Calculated properties

DFT-PBE predicts that Li₃As (lithium arsenide) (space group Fm3̄m, No. 225) has a volume of 14.6 Å³ per atom. In experiments on Li3As (P63/mmc), the volume is 16.27 Å³/atom (diffraction).
PET-OMAD-S (machine-learned potential) predicts that In3Al2GaP3As3 (space group Cm) has a volume of 24.1 Å³ per atom.
GFN1-xTB (tight binding) gives Ge₅C₃ (space group P4̄3m, No. 215) a volume of 15.3 Å³ per atom.
SevenNet-l3i5 (machine-learned potential) predicts that Ge₉Sn₂C (space group Cm, No. 8) has a volume of 23.3 Å³ per atom.
PET-MAD-S 1.6 (machine-learned potential) gives BaAg₂As₂ (space group I4/mmm, No. 139) a volume of 23.5 Å³ per atom. In the lab, BaAg2As2 (I4/mmm) shows a volume of 23.02 Å³/atom (295 K, diffraction).
DFT-PBEsol gives HfWC (space group P3m1, No. 156) a volume of 13.8 Å³ per atom.
DFT (r2SCAN) gives BaCaZr₂O₆ (space group I4̄2m, No. 121) a volume of 14.0 Å³ per atom.
DFT (r2SCAN) gives BaAl₄ (space group I4/mmm, No. 139) a volume of 23.6 Å³ per atom.
DFT-PBE gives CuScW₂O₈ (space group C2/c, No. 15) a volume of 11.7 Å³ per atom.
PET-MAD-S 1.6 (machine-learned potential) gives ordered Si₀.₅Sn₀.₃₇₅Ge₀.₁₂₅ (space group Pm, No. 6) a volume of 25.8 Å³ per atom.
PET-OMAD-S (machine-learned potential) predicts that In4Ga4SbAs3Bi4 (space group R3m) has a volume of 30.7 Å³ per atom.
DFT (LDA) gives GaAs (gallium arsenide) (space group Cmc2₁, No. 36) a volume of 22.3 Å³ per atom. Measurements on GaAs (F-43m) find a volume of 22.59 Å³/atom (diffraction).
DFT-PBE gives ordered Si₀.₅Ge₀.₅C (space group P4̄m2, No. 115) a volume of 11.4 Å³ per atom.
DFT-PBE gives AlGa₃Sb₃As (space group Amm2, No. 38) a volume of 28.5 Å³ per atom.
DFT-PBE predicts that ordered SnSe₀.₅Te₀.₅ (space group R3̄m, No. 166) has a volume of 30.7 Å³ per atom.
PET-OMAD-S (machine-learned potential) predicts that CsTlF₃ (space group Fm3̄m, No. 225) has a volume of 21.6 Å³ per atom.
r2SCAN+rVV10 predicts that rucklidgeite (PbBi₂Te₄) (space group R3̄m, No. 166) has a volume of 34.9 Å³ per atom.
DFT-PBE gives LuTaO₄ (lutetium tantalate) (space group I4₁/amd, No. 141) a volume of 14.3 Å³ per atom. Experimentally, LuTaO4 (P2/c) has a volume of 11.92 Å³/atom (diffraction).
PBE+D3(BJ) gives HfTe2 (space group C2/m) a volume of 28.6 Å³ per atom.
MACE-MPA-0 (machine-learned potential) predicts that Ge₄BiSb₃Te₁₀ (space group Pm, No. 6) has a volume of 32.8 Å³ per atom.
PET-OMAD-S (machine-learned potential) gives MgCdSe2 (space group P3m1) a volume of 27.2 Å³ per atom.
DFT (r2SCAN) gives ZrTiGe₂Si₂ (space group C2, No. 5) a volume of 16.2 Å³ per atom.
DFT (r2SCAN) predicts that ZrNb₂CN₂ (space group C2/m, No. 12) has a volume of 11.4 Å³ per atom.
PET-OMAD-S (machine-learned potential) gives Au₂HgSiTe₄ (space group I4̄2m, No. 121) a volume of 30.5 Å³ per atom.